Q: What does DFT-PBEsol give for Al3GaAs4 [P-43m] (+4.5% biaxial strain in the (111) plane, other dimensions held) (remark: doubtful: it includes the strain energy of another functional's geometry)?
A: The strain energy is 60.11 meV per atom.

Q: What does DFT-PBEsol give for cubic PbF₂ (-1.2% equibiaxial strain in (001))?
A: The strain energy is 2.063 meV per atom and the average in-plane normal stress (+ tensile, − compressive) is -1.403 GPa.

Q: What does DFT-PBE give for trigonal MoWSTe₃ [P3m1]?
A: The computed lowest direct band-gap energy E_dir is 0.279 eV.

As measured, MgZnO2 (alloy, P63mc) has a band gap of 4.5 eV (film).
Task: estimate the PBE0@PBE result for MgZnO2 [P3m1].
Answer: computed E_g 4.33 eV

Task: estimate the DFT (LDA) result for orthorhombic CdGeO₂ [Pnma] (remark: doubtful: it includes the strain energy of another functional's geometry).
Answer: formation energy -1.18 eV atom⁻¹

Q: What does MACE-MPA-0 (machine-learned potential) give for trigonal CoMoP₂ [P-3m1]?
A: The formation energy is -0.59 eV atom⁻¹.

Q: What does DFT-PBE give for Li6O2ClBr [P4/mmm] (+1.2% uniaxial strain along [001])?
A: The strain energy is 0.291 meV per atom and the σ_uniaxial (tensile > 0) is 0.808 GPa.

Measurements on unstrained PtS2 (P-3m1) find a volume of 18.26 Å³/atom (diffraction).
Q: What does PET-MAD-S 1.6+D3(BJ) (machine-learned potential) give for PtS2 [P-3m1] (+1.6% biaxial strain in the (0001) plane) (remark: doubtful: it relaxed to a cell whose proportions differ from the given one's by over 8%)?
A: The cell volume per atom is 18.6 Å^3/atom.

Task: estimate the DFT-PBE result for Fe2Mn [I4/mmm] (remark: doubtful).
Answer: total magnetic moment per atom 0.69 μ_B/atom

Q: What does DFT-r2SCAN give for tetragonal Nb₂Ta₂CN₃ [I4/mmm] (at 5 gigapascals)?
A: The a-axis lattice constant is 4.400 Å, the unit-cell parameter c is 8.823 Å, the density is 11.70 g/cm³, the average nearest-neighbour interatomic distance is 2.182 Å, the shortest Ta–neighbor distance in the first coordination shell is 2.200 Å and the largest Ta–ligand distance in the first coordination shell is 2.206 Å.

Q: What does PW91 give for tetragonal WO₃ [P4/nmm] (ε_[001] = +2.25%, uniaxial) (remark: without LO-TO splitting)?
A: The top zone-centre optical mode is 1015 1/cm.

Task: estimate the DFT-PBE result for trigonal NbZr₂O₆ [P-3m1] (+1% equibiaxial strain in (0001)).
Answer: cell volume per atom 10.9 Å^3/atom